Calculated properties

When AuSnSe in P2_13 is calculated with DFT-r2SCAN, the mass density is 9.20 g/cc, the decomposition energy ΔE_d (compound minus competing phases) is 35 meV/atom, the cohesive energy (E_coh) is 3.34 eV per atom and the D(E_F) is 0.23 per eV per atom.
We ran strained cells' levels (r2SCAN, without spin-orbit coupling) on NaLiCo2S4 in P-3m1 (temperature: 300, bands: hse06, carriers: holes, doping: 19) and found that its valence-band deformation potential is 0.9 eV.
When Ba2MgB2S6 in R-3m is calculated with DFT-HSE06, the formation enthalpy is -1.3 eV per atom.
When KInCl3F in P-6c2 is calculated with DFT-r2SCAN, the mass density is 2.52 g/cc, the decomposition energy ΔE_d (compound minus competing phases) is 40 meV/atom and the cohesive energy (E_coh) is 3.32 eV per atom.
We ran r2SCAN+D4, for the best-conducting or the mean polarisation on HgI3 in Pmmn and found that its lowest plasmon energy (best-conducting or mean polarization) is 1.79 eV.
When CaZnSbH in P4/nmm is calculated with DFT-r2SCAN, the volume is 19 Å3/atom.
We ran r2SCAN+U on LaFe3O6 in C2/m and found that its maximum on-site magnetic moment is 3.99 μB, its magnetization is 0.00 T and its FM stabilisation energy against the most favourable competing order is -2 meV per magnetic atom.
We ran DFT-r2SCAN on Na3BiS4 in I-43m and found that its formation enthalpy is -0.8 eV per atom.
We ran r2SCAN, for the best-conducting or the mean polarisation on InTaS2 in P6_3/mmc and found that its lowest plasmon energy (best-conducting or mean polarization) is 19.86 eV.
When ThPb3 in Pm-3m is calculated with anisotropic Eliashberg theory in PBEsol, with spin-orbit coupling, the anisotropic Migdal–Eliashberg critical temperature T_c with spin–orbit coupling (SOC) is 3.0 K.
We ran DFT-r2SCAN on SrPd2Ga2 in I4/mmm and found that its mean interband contribution to Im ε between 800 and 2500 nm is 27.0, its spectrally averaged (700–1350 nm) volume-normalised absorption of a small nanosphere in water is 4.7 μm² per μm³ and its spectrally averaged (400–700 nm) volume-normalised absorption of a small nanosphere in water is 36.3 μm² per μm³.
When TiO(OH)2 in Amm2 is calculated with r2SCAN+rVV10, the stabilisation energy of the polar phase relative to the non-polar reference is 42.3 meV/atom and the ferroelectric switching barrier is 42.3 meV/atom.
When Sc2(HPO3)3 in P6_3/m is calculated with DFT-r2SCAN, the volume is 14 Å3/atom. Measurements on it find a volume of 13.52 Å³/atom (293 K, diffraction).
When Sr2Y2P3H in R-3m is calculated with DFT-HSE06, the formation enthalpy is -1.3 eV per atom.
We ran r2SCAN+rVV10 on In2Te3S2 in Cmc2_1 and found that its m_h* along the heaviest direction is 4.04 mₑ, its vertical energy spacing from the valence band edge to the next band below is 0.61 eV, its minimum interband spacing to the next-higher band over near-edge electron states is 0.00 eV, its smallest separation ΔE_min to the next band for near-edge hole states is 0.14 eV and its average in-plane hole effective mass is 0.37 mₑ.
We ran r2SCAN+rVV10 on MgZnGe2As4 in I-4 and found that its CBM effective mass is 0.09 mₑ.
When Sr3GeO in Pnma is calculated with DFT-HSE06, the calculated electronic band gap is 0.8 eV.
We ran DFT-r2SCAN on lithium monouranate in Pbam and found that its volume is 12 Å3/atom. In the lab, Li2UO4 (Pnma) shows a volume of 11.73 Å³/atom (diffraction).
We ran r2SCAN+rVV10 on In3Si2H2S3 in P2_1/m and found that its formation enthalpy is -0.4 eV per atom.
When BeAl2S4 in I-42m is calculated with DFT-r2SCAN, the calculated smallest valence-to-conduction band separation at the same k-point is 3.44 eV.
When KGeIF2 in P2_1/m is calculated with DFT-r2SCAN, the magnetic moment is 0.0 μB per atom.
We ran r2SCAN+rVV10 on YCoC2 in Amm2 and found that its formation enthalpy is -0.4 eV per atom.
We ran DFT-r2SCAN on CaPt in Pm-3m and found that its magnetic moment is 0.0 μB per atom.
We ran DFT-HSE06 on titanium nitride fluoride in I4_1md and found that its calculated electronic band gap is 3.0 eV.